Within r2SCAN, La4AgO7 (space group C2/m) is found to have a V/N of 15.8 A^3/atom.
CoNi7Cu4 (space group P-3m1) was studied in r2SCAN, where its V/N equals 10.8 A^3/atom.
Within r2SCAN+rVV10, Y2PBrCl (space group P3m1) is found to have a V/N of 25.9 A^3/atom.
Sc3Ni8Sn (space group P3m1) was studied in r2SCAN, where its V/N equals 13.4 A^3/atom.
Within r2SCAN+rVV10, Rb2MnNp2S6 (space group C2/m) is found to have a V/N of 28.3 A^3/atom.
MgPd8Cu2 (space group C2/m) was studied in r2SCAN, where its V/N equals 14.4 A^3/atom.
W2NCl9 (space group P21/c) was studied in r2SCAN+rVV10, where its V/N equals 24.6 A^3/atom.
Within r2SCAN+rVV10, CsTlPb2Sb2 (space group P-3m1) is found to have a V/N of 36.0 A^3/atom.
Within r2SCAN, CsVMoO6 (space group P3) is found to have a V/N of 16.9 A^3/atom.
RuGe (space group Pnma) was studied in r2SCAN, where its V/N equals 14.7 A^3/atom.
K2Zn3ScF12 (space group R-3m) was studied in r2SCAN, where its V/N equals 15.4 A^3/atom.
Sc8C3OSe3 (space group R-3m) was studied in r2SCAN, where its V/N equals 16.6 A^3/atom.
Pd4Te (space group Fdd2) was studied in r2SCAN, where its V/N equals 16.6 A^3/atom.
Within r2SCAN, Ti4NiIr (space group P4/mmm) is found to have a V/N of 14.9 A^3/atom.
Within r2SCAN, LaScIn6 (space group P4/mmm) is found to have a V/N of 24.9 A^3/atom.
Within r2SCAN+rVV10, C13H8Cl2O (space group C2/c) is found to have a V/N of 10.8 A^3/atom. Measurements on it find a volume of 11.50 Å³/atom (diffraction).
Within r2SCAN+U+rVV10, TlTi2Br6 (space group C2/m) is found to have a V/N of 32.1 A^3/atom.
BaPd2SnSe4 (space group I-42m) was studied in r2SCAN+rVV10, where its V/N equals 25.5 A^3/atom.
Within r2SCAN, NaCu2TaS4 (space group Ama2) is found to have a V/N of 24.1 A^3/atom.
FeIn2SbO7 (space group Imma) was studied in r2SCAN+U, where its V/N equals 11.6 A^3/atom.
Within r2SCAN, Eu7H12Cl2 (space group P-6) is found to have a V/N of 14.8 A^3/atom.
Within r2SCAN, Zr3C2S (space group P63/mmc) is found to have a V/N of 14.7 A^3/atom.
Within r2SCAN+rVV10, CsAuSe4 (space group Cmcm) is found to have a V/N of 34.3 A^3/atom.
Hf2Ti4C3S3 (space group C2/c) was studied in r2SCAN, where its V/N equals 13.3 A^3/atom.
Within r2SCAN, Ag3Zn6Ga2 (space group C2/m) is found to have a V/N of 16.4 A^3/atom.
Within r2SCAN, Ca2CeThN4 (space group P2/m) is found to have a V/N of 16.3 A^3/atom.
Within r2SCAN, TaVNiPt (space group Pmmm) is found to have a V/N of 14.0 A^3/atom.
Within r2SCAN, Y2ScPt3Si4 (space group P-4m2) is found to have a V/N of 18.0 A^3/atom.
Within r2SCAN+rVV10, Tl2CdBr8 (space group C2/m) is found to have a V/N of 33.3 A^3/atom.
Ca3Pd2Zn2P4 (space group P-3m1) was studied in r2SCAN, where its V/N equals 19.5 A^3/atom.
Within r2SCAN+U, MgMn3TiO8 (space group C2/m) is found to have a V/N of 11.7 A^3/atom.
Within r2SCAN+rVV10, Rb2Pd2Hg (space group R-3m) is found to have a V/N of 38.8 A^3/atom.